Computed values

Within r2SCAN+rVV10, BiSr₆S₂ClF₁₀ (#107) is found to have an E_form of -3.63 eV per atom.
Within r2SCAN, CoFe₁₈Ho₅As₁₂ (#189) is found to have an E_form of -0.46 eV per atom.
TcNb₅Ge₄ (#83) was studied in r2SCAN, where its E_form equals -0.41 eV per atom.
Within r2SCAN, ReTi₃O₈ (#10) is found to have an E_form of -2.87 eV per atom.
Within r2SCAN+rVV10, ScSI (#59) is found to have an E_form of -1.88 eV per atom.
Within r2SCAN, AlBP₂ (#122) is found to have an E_form of -0.44 eV per atom.
SrSn2Sb2 (R-3m) was studied in r2SCAN, where its E_form equals -0.50 eV per atom.
Mo₃Ni₂TlCsO₁₂ (#198) was studied in r2SCAN+U, where its E_form equals -1.80 eV per atom.
In experiments on Ta2O5 (β), the formation enthalpy is -489 kcal/mol (powder, 298.15 K, combustion bomb calorimetry). Ta₂O₅ (tantalum(V) oxide) (#59) was studied in HSE06, where its E_form equals -2.94 eV per atom.
Ru₄MoNb₃Li₃Ge₄ (#160) was studied in HSE06, where its E_form equals -0.53 eV per atom.
BaWNF5 (Pna21) was studied in HSE06, where its E_form equals -2.74 eV per atom.
In experiments on Zn3P2 (P42/nmc), the formation enthalpy is -160 kJ/mol (298 K, thermochemical tables). Zn₃P₂ (zinc phosphide) (#122) was studied in r2SCAN, where its E_form equals -0.22 eV per atom.
BeHfB (#187) was studied in optB86b-vdW, where its E_form equals -0.63 eV per atom.
Within r2SCAN, Ag₃Li₄Sb₂ (#156) is found to have an E_form of -0.43 eV per atom.
Sc₄AsSe₃ (#194) was studied in r2SCAN, where its E_form equals -1.79 eV per atom.
In the lab, Ti3O5 (α) shows a formation enthalpy of -2459.1 kJ/mol, or -3.1859 eV/atom (single crystal, 298.15 K). Ti3O5 (C2/m) was studied in r2SCAN, where its E_form equals -3.21 eV per atom.
NF₃ (nitrogen(III) fluoride) (#148) was studied in r2SCAN+rVV10, where its E_form equals -0.57 eV per atom.
ordered GeTe₀.₅Se₀.₅ (#160) was studied in r2SCANh, where its E_form equals -0.07 eV per atom.
Within r2SCAN+rVV10, GaAlSe3 (Cc) is found to have an E_form of -0.84 eV per atom.
TiHf₅Ba₂Ra₄O₁₈ (#38) was studied in r2SCAN, where its E_form equals -3.55 eV per atom.
Si2BO4N (P63/m) was studied in r2SCAN+rVV10, where its E_form equals -2.55 eV per atom.
Within r2SCAN, Hf₁₅MgLi₄N₂₀ (#83) is found to have an E_form of -1.81 eV per atom.
Measurements on Ag2O3 (Fdd2) find a formation enthalpy of 34 kJ/mol, or 0.0705 eV/atom. Ag₂O₃ (disilver trioxide) (#43) was studied in r2SCAN+U, where its E_form equals -0.13 eV per atom.
MgAl2Te4 (I4/m) was studied in HSE06+D3, where its E_form equals -0.57 eV per atom.